First-principles data

According to r2SCAN+rVV10, the thallium silver europium telluride TlAg₂EuTe₄ [#99] has an atomic volume of 28.6 Å³ per atom. According to r²SCAN, the yttrium cobalt ruthenium silicide Y₃CoRuSi₃ [#36] has an atomic volume of 18.8 Å³ per atom. At the r²SCAN level, Ti₃Ni₃BP₂ [#189] shows a shear modulus μ of 119 GPa and a Young modulus of 300 GPa. According to r²SCAN, the lithium magnesium aluminum hydride LiMgAlH₆ [#4] has an E_f of -0.19 eV atom⁻¹. Experiment gives LiMgAlH6 (P321) a formation enthalpy of -186.4 kJ/mol, or -0.2147 eV/atom. At the r²SCAN level, the lutetium telluride Lu₂Te₃ [#70] shows an E_f of -1.56 eV atom⁻¹. At the r²SCAN level, GdTi2Os4B [P2/m] shows an E_f of -0.45 eV atom⁻¹. According to HSE06, the magnesium iridium selenide MgIr₂Se₄ [#227] has a calculated band gap Eg of 1.84 eV. According to r2SCAN+U, MnP₂O₅F₂ [#5] has a ρ of 2.45 g/cm3 and an energy above the lowest-energy combination of other phases of -2 meV per atom. At the r2SCANh level, the copper zinc gallium selenide CuZn₂GaSe₄ [#111] shows an atomic volume of 22.2 Å³ per atom. At the r²SCAN level, ZrNBr [Pmmn] shows an E_f of -1.89 eV atom⁻¹. According to optB86b-vdW, P [#166] has an atomic volume of 17.0 Å³ per atom. Experimentally, P (Cmce) has a volume of 19.03 Å³/atom (293 K, diffraction). At the r2SCAN+rVV10 level, K2Al2As2O7 [Imm2] shows an E_f of -2.31 eV atom⁻¹. According to PBE, the vanadium manganese arsenide VMn₂As [#225] has a K0 of 238 GPa. According to r²SCAN, the tin tungsten oxide Sn₃WO₆ [#160] has a ρ of 5.80 g/cm3, an energy above the lowest-energy combination of other phases of 138 meV per atom and a cohesion energy of 5.12 eV atom⁻¹. According to r2SCAN+U+rVV10, the potassium lithium iron chloride K₂LiFeCl₆ [#14] has a largest local moment of 4.08 μB, a magnetization of 0.00 T and an energy by which FM order is favored over the best competing order of -7.1 meV per magnetic atom. According to r²SCAN, K3CrMn2P3 [C2/m] has a largest local moment of 3.86 μB, a magnetization of 0.00 T, an abs(P(EF)) of 0.0 % and an energy by which FM order is favored over the best competing order of -349 meV per magnetic atom. According to r2SCAN+rVV10, monoclinic CrS has an E_f of -0.89 eV atom⁻¹. Measurements on CrS (C2/c) find a formation enthalpy of -155.65 kJ/mol, or -0.8066 eV/atom (monoclinic, 298 K). At the r2SCAN+rVV10 level, Bi₂CuO₄Br [#127] shows a ρ of 8.04 g/cm3, an energy above the lowest-energy combination of other phases of 67 meV per atom and a cohesion energy of 3.83 eV atom⁻¹. According to r²SCAN, Sc₂Bi intermetallic [#129] has a net spin moment of 0.16 μB/atom. According to r2SCAN+rVV10, Mn₅As₂Te₂ [#164] has an E_f of -0.47 eV atom⁻¹. According to PBE, CeHfGeH [#129] has a ρ of 8.98 g/cm3, an energy above the lowest-energy combination of other phases of 11 meV per atom, a cohesion energy of 4.81 eV atom⁻¹ and a density of states at the Fermi level of 1.76 per eV per atom. At the r2SCAN+U level, the manganese chromium oxide Mn₃Cr₄O₁₂ [#161] shows an E_f of -2.04 eV atom⁻¹. According to r2SCAN+rVV10, ZnSc2Te4 [Fd-3m] has a net spin moment of 0.00 μB/atom. At the HSE06 level, alpha-quartz-type BAsO₄ shows an E_f of -1.72 eV atom⁻¹. At the r²SCAN level, the tantalum platinum germanide Ta₅Pt₂Ge [#140] shows a shear modulus μ of 63 GPa and a Young modulus of 173 GPa. According to r2SCAN+D4, half-Heusler LuPtBi has a net spin moment of 0.00 μB/atom. According to r2SCAN+rVV10, Rb3ZnCl5 [Fm-3m] has an atomic volume of 36.2 Å³ per atom. According to HSE06, the copper magnesium iodide Cu₂MgI₄ [#121] has a calculated band gap Eg of 3.41 eV. At the a learned potential (on structures that it relaxed and DFT didn't) level, the sodium lithium chromium fluoride Na₄Li₆Cr₅F₂₄ [#88] (ion: Li, by: vacancy, directions: 1) shows a Li vacancy migration barrier along the lowest-energy path (machine-learning potential) of 0.39 eV. At the HSE06 level, the barium dysprosium palladium oxide BaDy₂PdO₅ [#127] shows an E_f of -2.81 eV atom⁻¹. At the r2SCAN+D4 level, Ti2Nb2S5 [R3m] shows an E_f of -1.46 eV atom⁻¹. At the r2SCAN with spin-orbit coupling level, BiCuO3 [R3c] (spins: c) shows an E_inv (r2SCAN, negative for inverted bands) of 0.52 eV.